Calculated properties

When PON (C2) is calculated with DFT (r2SCAN), the magnetization M is 0.0 μB/atom. When IrLu₂H₂ (I4/mmm) is calculated with r2SCAN+rVV10, from the Fermi surface, the mean intraband plasma frequency is 3.97 eV. We ran r2SCAN+rVV10, from the optical spectrum on YLiI₃ (P6₃22) and found that its intraband plasma frequency is 2.32 eV. We ran DFT (r2SCAN) on rock-salt LaO (Fm-3m) and found that its V/N is 17 Å3/atom. We ran r2SCAN+rVV10 on Cs₃SbOSe₃ (Cmc2₁) and found that its calculated density is 4.49 g/cm^3, its energy above the lowest-energy combination of other phases is 54 meV/atom and its cohesive energy (E_coh) is 3.22 eV/atom. When TlKI₂ (P4/mmm) is calculated with hybrid DFT (HSE06), the calculated minimum direct band gap is 3.00 eV. We ran hybrid DFT (HSE06) on Li₁₁Si₆As₅Te₂₂ (C2) and found that its calculated band-gap energy is 1.6 eV. We ran DFT (r2SCAN) on Hg2(OH)Cl (Cm) and found that its V/N is 21 Å3/atom. When FeGeSe₂ (Pmn2₁) is calculated with DFT (r2SCAN), the calculated density is 4.91 g/cm^3, the energy above the lowest-energy combination of other phases is 52 meV/atom and the cohesive energy (E_coh) is 3.67 eV/atom. We ran DFT (r2SCAN) on SnAuSb₇ (P3m1) and found that its calculated density is 7.41 g/cm^3, its cohesive energy (E_coh) is 2.71 eV/atom and its DOS at EF is 0.367 per eV per atom. We ran DFT (r2SCAN) on PbAu (P6₃/mmc) and found that its V/N is 25 Å3/atom. We ran r2SCAN+rVV10 on CuTe₂Br (P2₁/c) and found that its magnetization M is 0.0 μB/atom. We ran DFT (PBE) on CuSrSF (Cmme) and found that its E_f is -2.1 eV/atom. We ran DFT (r2SCAN) on Cu₂SrO₄ (Ibam) and found that its V/N is 14 Å3/atom. When BaAuGe (P-6m2) is calculated with DFT (PBEsol), the logarithmic average phonon frequency ω_log is 7.5 meV, the London penetration depth λL in the clean limit is 71 nm, the ξ0 (clean limit) is 41 nm, the relative width of the superconducting gap distribution on the Fermi surface is 63 % and the λep⟨(ħω)²⟩ is 93 meV². When orthorhombic perovskite TaNaO₃ (Pnma) (temperature: 300) is calculated with Boltzmann equation in r2SCAN, the average κL (r2SCAN, 300 K) is 4.41 W/m-K, the lattice thermal conductivity along the least conductive direction at room temperature (BTE, r2SCAN) is 4.08 W/m-K, the ratio of maximum to minimum directional lattice thermal conductivity at room temperature from the Boltzmann transport equation with the r2SCAN functional is 1.13, the mean phonon Γ/ω at room temperature (r2SCAN BTE) is 3.4 % and the relative coherence contribution to the lattice thermal conductivity at room temperature (BTE, r2SCAN) is 18 %. We ran DFT (r2SCAN) on Ti₄ZrNa₄O₁₂ (P3̄) and found that its E_f is -3.0 eV/atom. We ran DD-r2SCANH with spin-orbit coupling on Cs3Hg2F7 (I4/mmm) and found that its offset of the lowest direct gap above the band gap computed with DD-r²SCANH is 1.72 eV. We ran DFT (r2SCAN) on YN₆ (P6₃/m) and found that its calculated band-gap energy is 0.0 eV. Measurements on PdK2Cl4 (P4/mmm) find a refractive index of 1.715 (at 589 nm, in the basal plane). We ran r2SCAN, of the electrons alone on PdK₂Cl₄ (P4/mmm) and found that its refractive index is 1.631. We ran r2SCAN+rVV10 on AgLiBr₂ (I4₁/amd) and found that its V/N is 22 Å3/atom. We ran DFT (r2SCAN) on SnGa₈In (P2/m) and found that its magnetization M is 0.0 μB/atom. We ran DFT (r2SCAN) on Sn₂CuLi₂ (P3̄m1) and found that its calculated density is 5.57 g/cm^3, its energy above the lowest-energy combination of other phases is 15 meV/atom, its cohesive energy (E_coh) is 3.02 eV/atom and its DOS at EF is 0.26 per eV per atom. We ran r2SCAN+rVV10 on TiO(OH)2 (Ima2) and found that its magnetization M is 0.0 μB/atom. Experiment gives CdS (P63mc) a formation enthalpy of -149 kJ/mol (give or take 0.021, at 298 K, by oxide melt solution calorimetry). We ran hybrid DFT (HSE06) on rock-salt CdS (Fm3̄m) and found that its E_f is -0.6 eV/atom. We ran DFT (PBEsol) on CaF2-type CoSi₂ (wavelength: 633, thickness: 10) and found that its b* is -15, its chroma C* is 15, its planar-surface αs is 43 %, its light transmittance τv of a layer of thickness 10 nm under daylight illumination is 50 %, its width of the energy window where the principal components of Re ε differ in sign is 0.00 eV and its polarization-dependent reflectance difference (633 nm) is 0 points. Experimentally, RuAsP (loellingite, Pnnm) has a density of 7.41 g/cm³ (298 K). We ran DFT (r2SCAN) on RuAsP (P2/m) and found that its calculated density is 7.29 g/cm^3, its energy above the lowest-energy combination of other phases is 40 meV/atom and its cohesive energy (E_coh) is 4.71 eV/atom. We ran rev-vdW-DF2 on PbCaBr₄ (P2₁/c) and found that its calculated density is 4.55 g/cm^3 and its energy above the lowest-energy combination of other phases is 27 meV/atom. We ran hybrid DFT (HSE06) on ZnMg₃O₄ (Cmmm) and found that its magnetization M is 0.0 μB/atom. We ran optB86b-vdW on InAlAs2 (R3m) and found that its calculated band-gap energy is 0.5 eV. When Sn₄Mo₃Y₂ (Immm) (wavelength: 250, thickness: 10) is calculated with DFT (r2SCAN), the lowest principal plasma energy is 0.78 eV and the Ep,mid/Ep,max of the three principal plasma energies is 0.85. We ran PBEsol, for the best-conducting or the mean polarisation on Cu₁₂Tl₅K₃Te₁₆ (P4/mmm) (wavelength: 555, thickness: 200) and found that its lowest plasmon energy for the most conductive or the average polarisation is 1.72 eV.